* hafnium(IV) nitride [#166]: r2SCAN r2SCAN gap without SOC 1.45 eV [lab value: Hf3N4 (I-43d): band gap = 1.8 eV (at an unstated temperature, by x-ray absorption and emission)]
* CaCdAsH [#166]: r2SCAN H 1s electron count per atom (filled states) 1.6, H 1s-band center vs. VBM (occupied states) -3.92 eV
* C$_{10}$H$_9$AuBrNS [#2]: r2SCAN+rVV10 atomic volume 11.6 Å³/atom [lab value: volume = 12.16 Å³/atom (223 K, diffraction)]
* ZnV3O(PO4)3 [P21/m]: r2SCAN+U average net Bader charge per Zn atom 1.46 e, average net Bader charge per V atom 2.02 e, average net Bader charge per P atom 3.88 e, average net Bader charge per O atom -1.48 e
* CrNi6Rh2 [C2/m]: r2SCAN first-neighbor distance r(Ni–Ni) 2.45 angstrom, distance between the nearest chromium and rhodium atoms 2.52 angstrom
* FeRh$_5$Zn$_4$ [#123]: r2SCAN ratio of absorption cross-section to particle volume for a small sphere suspended in water at wavelengths of 400 to 700 nm 15 μm²/μm³, ratio of absorption cross-section to particle volume for a small sphere suspended in water at wavelengths of 700 to 1350 nm 6.7 μm²/μm³
* Cs$_4$Ac$_3$BiS$_8$ [#166]: r2SCAN+rVV10 atomic volume 33.5 Å³/atom
* Co$_2$Ga$_5$ [#194]: r2SCAN average net Bader charge per Co atom -0.54 e, average net Bader charge per Ga atom 0.21 e
* Ba$_3$Ga$_2$Al$_3$ [#63]: r2SCAN Ba 5d partial density of states at the Fermi level per eV per Ba atom 0.50, Ga 4s partial density of states at the Fermi level per eV per Ga atom 0.007, Ga 4p partial density of states at the Fermi level per eV per Ga atom 0.28, Al 3p partial density of states at the Fermi level per eV per Al atom 0.35
* LiAgF5 [I-4]: r2SCAN (remark: metallic, and in good metals electrons carry most of the heat) B/G 2.13, P-wave velocity V$_P$ 3.71 km s⁻¹, transverse speed of sound 1.99 km s⁻¹, mean sound velocity v$_m$ 2.23 km s⁻¹, Debye temperature (Θ$_D$) 284 K, κ$_L$,min 0.79 W/mK
* C18H12 [C2/c]: r2SCAN+rVV10 shifted to the HSE06 gap direct absorption edge (α = 1 μm⁻¹) 3.21 eV, calculated absorption onset energy minus bandgap 0.12 eV, direct absorption edge (α = 10 μm⁻¹) 3.37 eV, α$_{dir}$(589 nm) 0.00 per μm, ideal PCE at 0.5 μm absorber thickness (direct transitions only) 2.6 %
* Na2AgCeCl8 [P-1]: HSE06 calculated direct band gap 1.64 eV
* La$_4$Zr$_3$O$_{12}$ [#2]: r2SCAN r2SCAN gap without SOC 4.37 eV
* MnSeS [#160]: HSE06 calculated direct band gap 0.75 eV
* EuZn$_2$As$_2$ [#164]: r2SCAN opaque-surface solar absorptance α$_{sol}$ 65 %, visible transmittance T$_{vis}$ at a film thickness of 10 nm 39 %, energy width ΔE of the hyperbolic window 0.00 eV, interband ε$_2$ averaged over 800–2500 nm 5.2
* Pd$_8$ZnIn$_2$ [#12]: r2SCAN abs(C$_Q$) for In 90.5 MHz, highest zero-field quadrupole resonance frequency of the In nuclei 14.9 MHz
* SrCuVO$_4$(OH) [#19]: r2SCAN E$_{hull}$ 0.0 meV atom⁻¹, cohesive energy per atom 5.20 eV/atom, mass per unit volume 4.39 g/cm³
* SrYSb [#139]: r2SCAN+rVV10 ε$_2$ at 0.5 eV excluding the intraband (Drude) term 11, ε$_2$ at 0.75 eV excluding the intraband (Drude) term 9.0, ε$_2$ at 1 eV excluding the intraband (Drude) term 8.0, ε$_2$ at 1.25 eV excluding the intraband (Drude) term 6.7, ε$_2$ at 1.5 eV excluding the intraband (Drude) term 5.1, ε$_2$ at 2 eV excluding the intraband (Drude) term 3.5
* Cs2GeTe3O12 [R-3m]: r2SCAN m$_e$* in the ab plane 0.29 m0, electron effective mass along the c axis 0.26 m0
* potassium hexabromoniobate(IV) [#14]: r2SCAN+rVV10 K 3p electron count per atom (filled states) 6.0, K 3p-band center vs. VBM (occupied states) -13.66 eV, Nb 4d electron count per atom (filled states) 3.7, Br 4p electron count per atom (filled states) 5.4, Br 4p-band center vs. VBM (occupied states) -3.15 eV
* Ba$_2$CeRuO$_6$ [#225]: r2SCAN zz component of the Ba electric-field-gradient tensor in its principal axis system -1.78 ×10²¹ V/m², electric field gradient asymmetry η at the barium nucleus 0.00, abs(C$_Q$) for Ba 10.2 MHz, highest zero-field quadrupole resonance frequency of the Ba nuclei 5.09 MHz, zz component of the Ru electric-field-gradient tensor in its principal axis system -15.0 ×10²¹ V/m², electric field gradient asymmetry η at the ruthenium nucleus 0.00
* Ba$_2$ZnAsN [#11]: HSE06 calculated direct band gap 1.38 eV, calculated electronic band gap E$_g$ with SOC included 1.31 eV
* Th(BH$_4$)$_3$ [#226]: r2SCAN distance between the nearest boron and hydrogen atoms 1.23 angstrom, distance between the nearest thorium and hydrogen atoms 2.41 angstrom
* SrLaFe2O6 [P21/m]: r2SCAN+U net magnetic moment μ 0.00 Bohr magnetons per atom
* Y$_2$NiAg [#123]: r2SCAN unscreened Drude plasma energy 5.47 eV, lowest volume plasmon energy E$_p$ 11.79 eV, negative of the ratio of the real to the imaginary part of the permittivity at 633 nm 0.21, opaque-surface solar absorptance α$_{sol}$ 41 %, visible transmittance T$_{vis}$ at a film thickness of 10 nm 43 %, energy width ΔE of the hyperbolic window 0.00 eV
* Ba$_2$PtAgZn [#11]: r2SCAN resistivity–mean free path product along the worst axis 46.2 ×10⁻¹⁶ Ω m²
* Rb$_3$ScU$_2$S$_6$ [#12]: r2SCAN+rVV10 atomic volume 27.0 Å³/atom
* Y5Ru2Pt [I4/mcm]: r2SCAN average net Bader charge per Y atom 1.43 e, average net Bader charge per Ru atom -2.15 e, average net Bader charge per Pt atom -2.86 e
* Ca$_3$Au$_8$Ga$_3$ [#12]: r2SCAN stiffness matrix element C$_{44}$ 23.1 GPa, stiffness matrix element C$_{55}$ 19.0 GPa, stiffness matrix element C$_{66}$ 29.0 GPa, stiffness matrix element C$_{15}$ -1.8 GPa, stiffness matrix element C$_{25}$ -4.7 GPa, stiffness matrix element C$_{35}$ 0.0 GPa
* ZrRh$_2$Cu [#225]: r2SCAN D(E$_F$) 0.79 per eV per atom
* La$_2$Cu$_3$ [#64]: r2SCAN resistivity–mean free path product along the worst axis 22.4 ×10⁻¹⁶ Ω m²
* In$_2$HfBr$_5$Cl [#107]: r2SCAN+rVV10 atomic volume 30.9 Å³/atom